{"formula": "TiTa", "sg": "P4/mmm", "xc": "MACE-MPA-0 (machine-learned potential)", "remark": "without LO-TO splitting", "highest zone-center phonon [cm-1]": 116}
{"formula": "AlFe2Cr", "sg": "Fm-3m", "xc": "PET-OMat-S (machine-learned potential)", "remark": "without LO-TO splitting", "highest zone-center phonon [cm-1]": 378}
{"formula": "Mg2RbAsSe", "sg": "I-4m2", "case": "-1.5% (001) biaxial strain", "xc": "PET-OMAD-S+D3(BJ) (machine-learned potential)", "remark": "without LO-TO splitting", "highest zone-center phonon [cm-1]": 336}
{"formula": "NbRu", "sg": "P4/mmm", "case": "at 6 GPa", "xc": "DFT-PBE", "remark": "without LO-TO splitting", "highest zone-center phonon [cm-1]": 157}
{"formula": "Sn2SeO3", "sg": "R-3m", "xc": "WC", "remark": "without LO-TO splitting", "highest zone-center phonon [cm-1]": 525}
{"formula": "Ge5C3", "sg": "P-43m", "xc": "MACE-MPA-0 (machine-learned potential)", "remark": "without LO-TO splitting", "highest zone-center phonon [cm-1]": 538}
{"formula": "InCd2P", "sg": "Cmcm", "xc": "DFT-PBE", "remark": "without LO-TO splitting", "highest zone-center phonon [cm-1]": 242}
{"formula": "InHF2", "sg": "P4/mmm", "xc": "DFT-PBE", "remark": "without LO-TO splitting", "highest zone-center phonon [cm-1]": 1734}
{"formula": "ZnMg3S4", "sg": "Pm-3m", "case": "-1.5% (001) biaxial strain", "xc": "RPBE", "remark": "without LO-TO splitting", "highest zone-center phonon [cm-1]": 314}
{"formula": "Zr3PbBa2O9", "sg": "P4/mmm", "xc": "MACE-MPA-0 (machine-learned potential)", "remark": "without LO-TO splitting", "highest zone-center phonon [cm-1]": 743}
{"formula": "VInC2", "sg": "R3m", "xc": "PET-MAD-S 1.6 (machine-learned potential)", "remark": "without LO-TO splitting", "highest zone-center phonon [cm-1]": 800}
{"formula": "cubic aluminum phosphide", "case": "under uniaxial strain of +1.5% in the [001] direction, other dimensions fixed", "experiment": "unstrained AlP (zincblende, F-43m): zone-centre TO phonon = 439.4 cm⁻¹ (single crystal)", "xc": "DFT (LDA)", "remark": "without LO-TO splitting", "highest zone-center phonon [cm-1]": 433}
{"formula": "Ti3SrBa2O9", "sg": "Pmm2", "xc": "DFT-PBE", "remark": "without LO-TO splitting", "highest zone-center phonon [cm-1]": 711}
{"formula": "TiS2 (titanium disulfide)", "sg": "P-3m1", "case": "under uniaxial strain of +2.4% in the [1-100] direction", "xc": "optB88-vdW", "remark": "without LO-TO splitting", "highest zone-center phonon [cm-1]": 350}
{"formula": "VSSe", "case": "2D sheet, -1% in-plane biaxial strain", "xc": "PET-OMat-S (machine-learned potential)", "remark": "without LO-TO splitting", "highest zone-center phonon [cm-1]": 391}
{"formula": "ZnPd2Li", "sg": "Fm-3m", "xc": "DFT-PBE", "remark": "doubtful: differences from other cells or methods may come from unequal k-meshes, smearings or other settings; without LO-TO splitting", "highest zone-center phonon [cm-1]": 384}
{"formula": "vacancy-ordered double perovskite cesium tellurium iodide", "case": "under uniaxial strain of -1% in the [111] direction", "xc": "DFT-PBEsol", "remark": "without LO-TO splitting", "highest zone-center phonon [cm-1]": 163}
{"formula": "Ga2Cu3ScO6", "sg": "C2/m", "xc": "SevenNet-0+D3(BJ) (machine-learned potential)", "remark": "without LO-TO splitting", "highest zone-center phonon [cm-1]": 696}
{"formula": "ZnCdS2", "sg": "R3m", "xc": "DFT-PBEsol", "remark": "without LO-TO splitting", "highest zone-center phonon [cm-1]": 325}
{"formula": "t-tellurium", "case": "under +1.5% shear between [1-100] and [11-20]", "experiment": "unstrained Te (crystalline tellurium, P3121): highest zone-centre phonon = 142 cm⁻¹ (Raman scattering)", "xc": "DFT (LDA)", "remark": "without LO-TO splitting", "highest zone-center phonon [cm-1]": 125}
{"formula": "MoWS3Te", "sg": "P3m1", "case": "biaxially strained by +3% in the (0001) plane, cell otherwise fixed", "xc": "PBE+D3(BJ)", "remark": "without LO-TO splitting", "highest zone-center phonon [cm-1]": 432}
{"formula": "Ni2Pt3Co2Fe", "sg": "P4mm", "xc": "MACE-MPA-0 (machine-learned potential)", "remark": "without LO-TO splitting", "highest zone-center phonon [cm-1]": 224}
{"formula": "W3Ni", "sg": "Fm-3m", "xc": "DFT-PBEsol", "remark": "without LO-TO splitting", "highest zone-center phonon [cm-1]": 193}
{"formula": "CsCl-type OsHf", "case": "biaxially strained by +2% in the (111) plane, cell otherwise fixed", "xc": "rev-vdW-DF2", "remark": "without LO-TO splitting", "highest zone-center phonon [cm-1]": 147}